{"formula": "WC-type niobium(III) nitride", "case": "P = 1.5 GPa", "xc": "r2SCAN meta-GGA", "electronic DOS in a window of about ±0.2 eV centered on the Fermi energy [states/eV per atom]": 0.085}
{"formula": "hcp elemental sodium", "xc": "DFT (PBEsol)", "electronic DOS in a window of about ±0.2 eV centered on the Fermi energy [states/eV per atom]": 0.465, "mean carrier speed at the Fermi energy [10⁵ m/s]": 10.62, "Hill shear modulus [GPa]": 2.51, "E_Hill [GPa]": 6.78, "elastic stiffness c11 [GPa]": 12.01, "elastic stiffness c12 [GPa]": 8.74, "measured": "Na (Im-3m): shear modulus = 1.7 GPa (295 K, acoustic); Na (bcc, Im-3m): Young's modulus = 6.8 GPa (298 K)"}
{"formula": "rhombohedral HfN2Zr", "sg": "#166", "xc": "vdW-DF2", "electronic DOS in a window of about ±0.2 eV centered on the Fermi energy [states/eV per atom]": 0.316, "mean carrier speed at the Fermi energy [10⁵ m/s]": 8.503}
{"formula": "trigonal magnesium germanium diphosphide", "sg": "#156", "xc": "DFT (PBEsol)", "remark": "doubtful", "electronic DOS in a window of about ±0.2 eV centered on the Fermi energy [states/eV per atom]": 0.213}
{"formula": "rutile-type osmium(IV) oxide", "case": "(110) plane strained biaxially by -4.5%", "xc": "DFT (PBE)", "electronic DOS in a window of about ±0.2 eV centered on the Fermi energy [states/eV per atom]": 0.661, "total energy per atom referenced to zero strain [meV atom⁻¹]": 116.5, "mean biaxial stress (tension positive) [GPa]": -40.22}
{"formula": "tetragonal N3TiVZr", "sg": "#107", "case": "constrained to the HfZrTiN3 lattice", "xc": "RPBE", "electronic DOS in a window of about ±0.2 eV centered on the Fermi energy [states/eV per atom]": 0.619, "spin polarization around the Fermi energy [%]": 34.96, "largest on-site spin moment [μB]": 1.516}
{"formula": "rhombohedral CHfZr", "sg": "#160", "xc": "r2SCAN meta-GGA", "electronic DOS in a window of about ±0.2 eV centered on the Fermi energy [states/eV per atom]": 0.545, "mean carrier speed at the Fermi energy [10⁵ m/s]": 3.839}
{"formula": "L12 Ni3Sn", "xc": "DFT-LDA", "electronic DOS in a window of about ±0.2 eV centered on the Fermi energy [states/eV per atom]": 0.654, "mean carrier speed at the Fermi energy [10⁵ m/s]": 1.598}